Task: estimate the r²SCAN+U result for Ni3F8 in P2.
Answer: magnetic moment per atom 0.0 μB/atom

Task: estimate the r2SCAN result for Sc2Pt2Al in No. 71 (treated as non-magnetic).
Answer: volume 18 Å3/atom

Task: estimate the PBEsol, Reuss's bound at 300 K result for chalcopyrite MgSiAs2 in No. 122.
Answer: Reuss-averaged bulk modulus at 300 K (PBEsol) 60 GPa

Task: estimate the r2SCAN result for Y2Cr2C3 in C2/m.
Answer: ρ 5.59 g/cm3, cohesive energy (E_coh) 5.78 eV per atom and density of states at the Fermi level 0.408 per eV per atom

Q: What does r²SCAN+rVV10 with independent particles and HSE06's gap, at long wavelengths give for K2AgAuCl6 in No. 12 (gap: HSE06, wavelength: 589, thickness: 500)?
A: The index of refraction n(λ → ∞) at the independent-particle level is 2.57 and the long-wavelength birefringence in the independent-particle approximation is 1.120.

Q: What does r2SCAN give for UO in R-3m?
A: The magnetic moment per atom is 1.1 μB/atom.

Q: What does r²SCAN+D4 give for C6O6N3I3 in No. 15?
A: The volume is 19 Å3/atom.
As measured, it has a volume of 19.36 Å³/atom (293 K, diffraction).

Task: estimate the r²SCAN+rVV10 result for DyLuS3 in R32 (remark: 4f moments left out).
Answer: magnetic moment per atom 0.0 μB/atom

Task: estimate the r2SCAN result for Rh3Sb in No. 221.
Answer: rigidity modulus 113 GPa and modulus of elasticity in tension 291 GPa

Q: What does r²SCAN+rVV10 give for Sc2OCl in P-3m1?
A: The ρ is 3.57 g/cm3, the decomposition energy (negative if stable) is 49 meV/atom, the cohesive energy (E_coh) is 5.61 eV per atom and the density of states at the Fermi level is 0.35 per eV per atom.

Q: What does DFT (r²SCAN) give for TlCu2O4 in No. 15 (start: r²SCAN)?
A: The r²SCAN bandgap before the G₀W₀ correction is 0.25 eV.

Task: estimate the r²SCAN+U result for Fe3TiO6 in No. 1.
Answer: largest site-resolved magnetic moment 3.91 μB, magnetic polarization J 0.45 T and lowest energy among non-FM spin configurations, referenced to FM -126 meV per magnetic atom

Q: What does PBE give for Mn2Ga in P6/mmm?
A: The ρ is 7.58 g/cm3, the decomposition energy (negative if stable) is 86 meV/atom, the cohesive energy (E_coh) is 3.48 eV per atom and the density of states at the Fermi level is 0.67 per eV per atom.

Task: estimate the r2SCAN result for Bi3O3(OH)F2 in No. 8 (treated as non-magnetic).
Answer: calculated bandgap energy 3.5 eV

Task: estimate the DD-r²SCANH with spin-orbit coupling result for perovskite YGaO3 in Pnma.
Answer: excess of the smallest direct bandgap over the fundamental bandgap at the DD-r2SCANH level 0.00 eV

Task: estimate the r2SCAN result for CsRhF7 in No. 146.
Answer: calculated direct gap Eg^dir 0.30 eV